DFT results

Hg4ZnSe2Te3 (space group Imm2) / r²SCAN / lattice parameter along the a axis 4.459 angstrom / lattice constant b 4.482 angstrom / c-axis lattice parameter 31.56 angstrom / density 7.415 g/cm3 / mean nearest-neighbour distance 2.711 angstrom / distance from tellurium to the closest atom in its first coordination shell 2.660 angstrom
Na2CdSSe (space group Cm) / r²SCAN / lattice parameter along the a axis 7.701 angstrom / lattice constant b 4.447 angstrom / c-axis lattice parameter 6.917 angstrom / density 3.778 g/cm3 / mean nearest-neighbour distance 2.689 angstrom / mean bond length at the Se site for 7-fold coordination 2.969 angstrom
gamma-TiAl / r²SCAN / lattice parameter along the a axis 2.815 angstrom / c-axis lattice parameter 4.054 angstrom / density 3.870 g/cm3 / mean nearest-neighbour distance 2.815 angstrom; vs measured: TiAl (tetragonal P4/mmm): a = 2.831, c = 4.067 Å (phase in multiphase Ta-doped Ti-Al alloy, XRD Rietveld refinement); TiAl (γ, tetragonal, P4/mmm): density = 3.84 g/cm³
monoclinic Cd₃PBrI₂ (space group Pm), -1.5% uniaxial strain along [010] / r²SCAN / lattice parameter along the a axis 7.245 angstrom / lattice constant b 4.369 angstrom / c-axis lattice parameter 7.817 angstrom / density 4.711 g/cm3 / mean nearest-neighbour distance 2.634 angstrom / distance from bromine to the closest atom in its first coordination shell 2.792 angstrom
γ-CsPbI₃ (space group Pnma) / HSE06 / lattice parameter along the a axis 10.81 angstrom / lattice constant b 4.861 angstrom / c-axis lattice parameter 18.08 angstrom / density 5.040 g/cm3 / mean nearest-neighbour distance 3.340 angstrom / distance from cesium to the closest atom in its first coordination shell 3.961 angstrom; vs measured: a = 10.434, b = 4.79, c = 17.761 Å (293 K, diffraction, on the paper's own axes)
Mg5In (space group R32) / r²SCAN / lattice parameter along the a axis 5.500 angstrom / c-axis lattice parameter 15.45 angstrom / density 2.909 g/cm3 / mean nearest-neighbour distance 3.155 angstrom
trigonal Zr₄TiNbN₆ (space group P3m1) / r²SCAN / lattice parameter along the a axis 3.186 angstrom / c-axis lattice parameter 15.56 angstrom / density 7.156 g/cm3 / mean nearest-neighbour distance 2.239 angstrom
MgZnO2 (space group P4/nmm), at 2 GPa / r²SCAN / lattice parameter along the a axis 2.988 angstrom / c-axis lattice parameter 8.446 angstrom / density 5.360 g/cm3 / mean nearest-neighbour distance 2.093 angstrom / distance from oxygen to the closest atom in its first coordination shell 2.086 angstrom / maximum first-shell bond length around oxygen 2.138 angstrom